DFT results

formula, space group, case, theory, volume per atom [Å³ per atom], experiment
orthorhombic AgPSe, "Pnma, orthorhombic", -0.8% biaxial strain in the (001) plane, MACE-MPA-0 (machine-learned potential), 23, -
rhombohedral BiCl6Cs, "R-3m, rhombohedral", -, HSE06, 36, -
Ta3Mn8Cd, P3m1, -, GGA-PBEsol, 13, -
triclinic HLi2PS4, "P1, triclinic", -2% uniaxial strain along [100], GGA-PBEsol, 18, -
Au3In4, C2/m, -, SevenNet-0 (machine-learned potential), 24, -
WGe2, I4/mmm, -2.4% biaxial strain in the (110) plane, r²SCAN, 14, -
rhombohedral Mg5SSeTe3, "R3m, rhombohedral", -, GGA-PBEsol, 30, -
rock-salt hafnium nitride, -, -, LAK, 12, volume = 11.53 Å³/atom (diffraction)
tetragonal BiLi3Te4, "I4/mmm, tetragonal", -, GGA-PBEsol, 26, -
ZrIn2Ga, I4/mmm, -, OFR2, 20, -
tetragonal Ge3Nb5, -, -, HSEsol, 16, -
hexagonal lead telluride (PbTe), "P63/mmc, hexagonal", +2% uniaxial strain along [0001], GFN1-xTB (tight binding), 30, unstrained PbTe (Fm-3m): volume = 33.73 Å³/atom (diffraction)